DFT results

Mn2Pd2Al in I4/mmm, (110) surface by DFT-r2SCAN => work function Φ 4.56 eV
TiNdTe$_3$ in #63 by r2SCAN+rVV10 => formation enthalpy -0.97 eV atom⁻¹
Os$_2$MnO$_6$ in #162 by r2SCAN+U => magnetisation μ₀M with spins free to rotate 0.13 T, net magnetisation per magnetic atom with non-collinear spins allowed 0.37 μ_B
Zr$_2$HfC in #166 by DFT-r2SCAN => magnetic moment 0.00 μB per atom
ε-FeSi in P213 by DFT-r2SCAN => G-modulus 134 GPa, Young's modulus E 328 GPa [experiment: shear modulus 116.5 GPa (ultrasonic interferometry with synchrotron X-rays), Young's modulus 310 GPa]
Ac2Mn3O9 in I23 by DFT-HSE06 => calculated min. direct gap 3.30 eV
GaMoTe2 in P1 by r2SCAN+rVV10 => magnetic moment 0.00 μB per atom
FeGa2 in I4/mmm by DFT-r2SCAN => formation enthalpy 0.05 eV atom⁻¹